Calculated properties

Formula & Space group & Case & measured & Functional & Remark & Result \\
\hline
intermetallic Mn$_{2}$FeSn & F-43m, no. 216 & - & Mn2FeSn (alloy, P63/mmc): saturation moment per atom = 1.045 μB (5 K, neutron powder diffraction) & DFT-PBEsol & doubtful & total magnetic moment per atom 0.5 μB per atom \\
ThCsS$_{2}$F & P2$_{1}$/m, no. 11 & (010) surface plane, film 10.4 angstroms in thickness & - & HSEsol & - & electron affinity (EA) 2.1 eV \\
HgSe (mercury(II) selenide) & Pmn2$_{1}$, no. 31 & (100) surface plane, film 9.8 angstroms in thickness & bulk HgSe (F-43m): band gap = 0.0 eV (zero-gap material) & mTASK & - & calculated minimum vertical band gap 0.691 eV \\
Sr2SeBr2 & - & Te substituting for Br in a sheet, 1 in 14 & - & DFT (LDA) & doubtful & electron affinity (EA) 6.2 eV \\